Calculated properties

[LDA] monoclinic Sc2AlN3 in C2/m, neutral Al antisite on the Sc site (Al_{Sc}) (site 1 of 2), 36-atom supercell, referenced to the pure elements (remark: doubtful): defect formation energy = 1.66 eV
[PBEsol] tetragonal Ti2Pt2SiGe in P-4m2, Co dopant on a Pt site (Co_{Pt}), 1-in-8 replacement: calculated max. energy gap near EF = 0.850 eV, calculated occupied-unoccupied gap = 0.000 eV
[rev-vdW-DF2] trigonal MoSeTe in P-3m1, 2D form, 2 layers thick: ionization potential (IP) = 5.66 eV
[MACE-MPA-0 (machine-learned potential)] NaBiO2 in I41/amd: volume per atom = 15.3 Å³ per atom [experiment: NaBiO2 (C2/c): volume 15.60 Å³/atom (diffraction)]